Calculated properties

| compound | space group | system | functional | remark | result | observed |
|---|---|---|---|---|---|---|
| AlB2-type TiB$_{2}$ | - | - | PBEsol+DMFT | - | largest long-lived d-shell local moment in the paramagnetic state 0.039 μB; largest instantaneous d-shell moment m$_{inst}$ 1.552 μB | - |
| In2 P1 Pt8 | P4/mmm | neutral In-on-Pt antisite defect (In$_\text{Pt}$) (site 3 of 3), 33-atom cell | r2SCAN | doubtful: the result may have an error that comes from the set-up or the analysis | mean outward displacement of first-shell atoms from the defect site 0.230 angstrom | - |
| Co2 Gd1 Si2 | I4/mmm | neutral Co-site vacancy (V$_\text{Co}$), 40-atom cell, from the pure elements | PET-OMat-S (machine-learned potential) | - | defect formation energy 1.88 eV | - |
| Al2 Cu1 Hf2 Ni3 | P3m1 | - | HSE06 | - | electronic DOS in a window of about ±0.4 eV centered on the Fermi energy 0.336 states/eV per atom | - |
| Hf4 Ni3 P8 | P-4m2 | Te on the P site (Te$_\text{P}$) (site 3 of 4), 12.5% Te | LDA | - | electronic DOS in a window of about ±0.4 eV centered on the Fermi energy 0.400 states/eV per atom | - |
| B2 Ga1 Ta5 | Fmmm | - | HSE06 | - | electronic DOS in a window of about ±0.4 eV centered on the Fermi energy 0.337 states/eV per atom | - |
| NiCu8 | I4/mmm | - | PET-OMat-S (machine-learned potential) | - | ΔE$_{f}$ 0.00 eV/atom | - |
| alpha-Li2IrO3 | C2/m | Rh substituting for Ir, 1 in 6 | DSH+SOC | - | theoretical maximum gap around the Fermi energy 1.905 eV | undoped Li2IrO3 (C2/m): band gap 0.34 eV (optical conductivity onset) |
| Ag3 Co1 Cu2 | C2/m | - | EAM (force field) | - | atomic volume 14.7 A^3/atom | - |
| Cd2CuP2O8 | P-1 | - | r2SCAN | - | theoretical energy band gap 1.76 eV | - |
| AmOCl | P4/nmm | (101) surface, 13.6 Å film | PBEsol+U | - | maximum spin magnetic moment on a single atom 5.352 μB | - |
| Ba1 Co4 P4 Y1 | P4/mmm | (101) slab, 14.1 Å film | r2SCAN | - | specific surface energy 1.19 J m⁻² | - |